Simulation summary

rhombohedral ordered Cd$_{0.5}$Zn$_{1.5}$PbO$_{4}$ (R$\bar{3}$m, no. 166); GGA-PBEsol (remark: without LO-TO splitting); highest-frequency Γ mode without LO–TO splitting: 574 cm^-1
CdHgSSe (R3m); GGA-PBEsol (remark: without LO-TO splitting); highest-frequency Γ mode without LO–TO splitting: 273 cm^-1
cubic Rb₂LiAsF₆ (Fm3̄m, cubic); N12 (remark: without LO-TO splitting); highest-frequency Γ mode without LO–TO splitting: 468 cm^-1
monoclinic AlB$_{3}$P$_{3}$Sb (Cm, no. 8); GGA-PBEsol (remark: without LO-TO splitting); highest-frequency Γ mode without LO–TO splitting: 741 cm^-1
InGeI2Br (Cm); GGA-PBEsol (remark: without LO-TO splitting); highest-frequency Γ mode without LO–TO splitting: 177 cm^-1
tetragonal Cu$_{2}$S$_{4}$SiSr (I$\bar{4}$2m, no. 121), (001)-plane biaxial strain: +2.4%; HSE (remark: without LO-TO splitting); highest-frequency Γ mode without LO–TO splitting: 522 cm^-1
SrAg2Al (R-3m); PET-MAD-S 1.6 (machine-learned potential) (remark: without LO-TO splitting); highest-frequency Γ mode without LO–TO splitting: 248 cm^-1
orthorhombic InNbO$_{4}$ (Pnc2, no. 30), (001)-plane biaxial strain: +2.4%; r²SCAN (remark: without LO-TO splitting); highest-frequency Γ mode without LO–TO splitting: 816 cm^-1; vs experiment: unstrained InNbO4 (P2/c): highest zone-centre phonon = 817 cm⁻¹ (powder, Raman spectroscopy)
hexagonal Pt$_{5}$W (P$\bar{6}$2m, no. 189); CHGNet 0.3.0 (machine-learned potential) (remark: without LO-TO splitting); highest-frequency Γ mode without LO–TO splitting: 139 cm^-1
MgO, under uniaxial strain of +1.6% in the [110] direction; GGA-PBEsol (remark: without LO-TO splitting); highest-frequency Γ mode without LO–TO splitting: 405 cm^-1; vs experiment: unstrained MgO (rocksalt, Fm-3m): highest zone-centre phonon = 396.5 cm⁻¹ (single crystal, 295 K, infrared reflectance)
gray As, under uniaxial strain of -1% in the [11$\bar{2}$0] direction; HSE06+D3(BJ) (remark: without LO-TO splitting); highest-frequency Γ mode without LO–TO splitting: 266 cm^-1; vs experiment: unstrained As (R-3m): highest zone-centre phonon = 257 cm⁻¹ (A1g mode, crystalline As, Raman spectroscopy)
CdZn4Se4Te (Imm2), at 0.5 GPa; r²SCAN (remark: without LO-TO splitting); highest-frequency Γ mode without LO–TO splitting: 230 cm^-1
tetragonal K$_{2}$O$_{4}$RbRe (I$\bar{4}$, no. 82), (001)-plane biaxial strain: +1.6%; GGA-PBEsol (remark: without LO-TO splitting); highest-frequency Γ mode without LO–TO splitting: 845 cm^-1
cubic AuK (Fm$\bar{3}$m, no. 225); PET-OMAD-S (machine-learned potential) (remark: without LO-TO splitting); highest-frequency Γ mode without LO–TO splitting: 98 cm^-1
GaVO4 (I41/a); PET-MAD-S 1.6 (machine-learned potential) (remark: without LO-TO splitting); highest-frequency Γ mode without LO–TO splitting: 864 cm^-1
cubic Cr$_{2}$Ta (Fd$\bar{3}$m, no. 227), (111)-plane biaxial strain: +0.75%; GGA-PBEsol (remark: without LO-TO splitting); highest-frequency Γ mode without LO–TO splitting: 416 cm^-1
trigonal ordered In$_{0.75}$Al$_{0.25}$As (P3m1, no. 156), (0001)-plane biaxial strain: +1.5%; r²SCAN (remark: without LO-TO splitting); highest-frequency Γ mode without LO–TO splitting: 349 cm^-1
orthorhombic ordered Sn$_{0.5}$Ge$_{0.25}$Si$_{0.25}$O$_{2}$ (Imm2, no. 44); PET-MAD-S 1.6 (machine-learned potential) (remark: without LO-TO splitting); highest-frequency Γ mode without LO–TO splitting: 858 cm^-1
monoclinic Ca$_{2}$MgSe$_{3}$ (Cc, no. 9); GGA-PBEsol (remark: without LO-TO splitting); highest-frequency Γ mode without LO–TO splitting: 269 cm^-1
hexagonal CaS$_{2}$Y (P6$_{3}$/mmc, no. 194); PET-OMAD-S (machine-learned potential) (remark: without LO-TO splitting); highest-frequency Γ mode without LO–TO splitting: 300 cm^-1
alpha-SnSe (Pnma), +1.6% uniaxial strain along [100]; rVV10 (remark: without LO-TO splitting); highest-frequency Γ mode without LO–TO splitting: 170 cm^-1
tetragonal Cl$_{2}$Fe$_{2}$OS$_{2}$Sr$_{2}$ (I4/mmm, no. 139); r²SCAN (remark: without LO-TO splitting); highest-frequency Γ mode without LO–TO splitting: 354 cm^-1
tetragonal BaBiFZn (P4/nmm, no. 129); GGA-PBEsol (remark: without LO-TO splitting); highest-frequency Γ mode without LO–TO splitting: 220 cm^-1
cubic CuInNiZr (F$\bar{4}$3m, no. 216); PET-OMat-S (machine-learned potential) (remark: without LO-TO splitting); highest-frequency Γ mode without LO–TO splitting: 193 cm^-1